Simulation summary

At the PBEsol level, Co3Ga2B2 (Cmmm) shows a mean density of states in a window of roughly ±0.2 eV centred on E_F of 0.648 states/eV per atom, a G_Hill of 67.38 GPa, a VRH-averaged elastic modulus E of 182.0 GPa, a Poisson's ratio from the Hill-averaged bulk and shear moduli of 0.350, a longitudinal sound velocity v_l (polycrystalline) of 5.940 km s⁻¹ and a S-wave velocity of the polycrystalline material of 2.850 km s⁻¹.
At the r2SCAN+rVV10 level, AgCu5 (R32) shows a mean density of states in a window of roughly ±0.2 eV centred on E_F of 0.313 states/eV per atom.
At the LDA level, LaAu2AgGa2 (P-3m1) shows a mean density of states in a window of roughly ±0.2 eV centred on E_F of 0.518 states/eV per atom.
At the HSE06 level, Be5Fe (F-43m) shows a mean density of states in a window of roughly ±0.2 eV centred on E_F of 0.185 states/eV per atom, a spin polarization near E_F of -50.86 % and a maximum site-projected spin moment of 2.487 μ_B.
According to r2SCAN+SOC, YZn4Ga2 (Cmmm) (at p = 5 GPa) has a mean density of states in a window of roughly ±0.2 eV centred on E_F of 0.263 states/eV per atom.
According to SOGGA, HfMoWN3 (Imm2) (at p = 7.5 GPa) has a mean density of states in a window of roughly ±0.2 eV centred on E_F of 0.514 states/eV per atom.
At the PBEsol+SOC level, Li7Cu (Fm-3m) shows a mean density of states in a window of roughly ±0.2 eV centred on E_F of 0.440 states/eV per atom.
According to PBEsol, PtRh4 (I4/m) has a mean density of states in a window of roughly ±0.2 eV centred on E_F of 1.410 states/eV per atom, a G_Hill of 160.8 GPa, a VRH-averaged elastic modulus E of 408.3 GPa, a second-order elastic constant C11 of 484.4 GPa, a second-order elastic constant C12 of 186.9 GPa and a second-order elastic constant C13 of 214.5 GPa.
At the r2SCAN-L level, Ru2B3 (P63/mmc) (at 15 GPa) shows a mean density of states in a window of roughly ±0.2 eV centred on E_F of 0.194 states/eV per atom.
According to LDA, Heusler TiCo2Al (Fm-3m) has a mean density of states in a window of roughly ±0.2 eV centred on E_F of 0.780 states/eV per atom, an average v_F of 2.469 10⁵ m/s, a spin polarization near E_F of 19.15 % and a maximum site-projected spin moment of 0.312 μ_B. Experiment gives TiCo2Al (Fm-3m) an ordered moment of 0.35 μB (for Co).
At the rev-vdW-DF2 level, titanium triselenide (TiSe3) (Cmcm) (+1.2% equibiaxial strain in (010)) shows a mean density of states in a window of roughly ±0.2 eV centred on E_F of 0.213 states/eV per atom, an E_strain of 1.712 meV atom⁻¹ and an average in-plane normal stress (+ tensile, − compressive) of 1.196 GPa.
According to r2SCAN+rVV10, NiFe (P42/mmc) (started as Pmmm) has a mean density of states in a window of roughly ±0.2 eV centred on E_F of 0.551 states/eV per atom, a spin polarization near E_F of -50.09 % and a maximum site-projected spin moment of 3.021 μ_B. In experiments on Fe0.5Ni0.5 (alloy, Fm-3m), the ordered moment is 2.54 μB (single crystal, for Fe, 300 K, disordered, neutron scattering).
At the WC level, L12 AlCo3 (moments aligned in the same direction) shows a mean density of states in a window of roughly ±0.2 eV centred on E_F of 1.579 states/eV per atom, an average v_F of 1.578 10⁵ m/s, a spin polarization near E_F of -77.76 % and a maximum site-projected spin moment of 1.312 μ_B.
According to r2SCAN, MoTaNb2W4 (C2/m) has a mean density of states in a window of roughly ±0.2 eV centred on E_F of 0.474 states/eV per atom.
According to SCAN+rVV10, FeCl2F6 (R-3) (at p = 3 GPa) has a mean density of states in a window of roughly ±0.2 eV centred on E_F of 0.575 states/eV per atom, a spin polarization near E_F of 99.99 % and a maximum site-projected spin moment of 2.337 μ_B.
According to vdW-DF2, ZrW2VC4 (C2/m) has a mean density of states in a window of roughly ±0.2 eV centred on E_F of 0.462 states/eV per atom.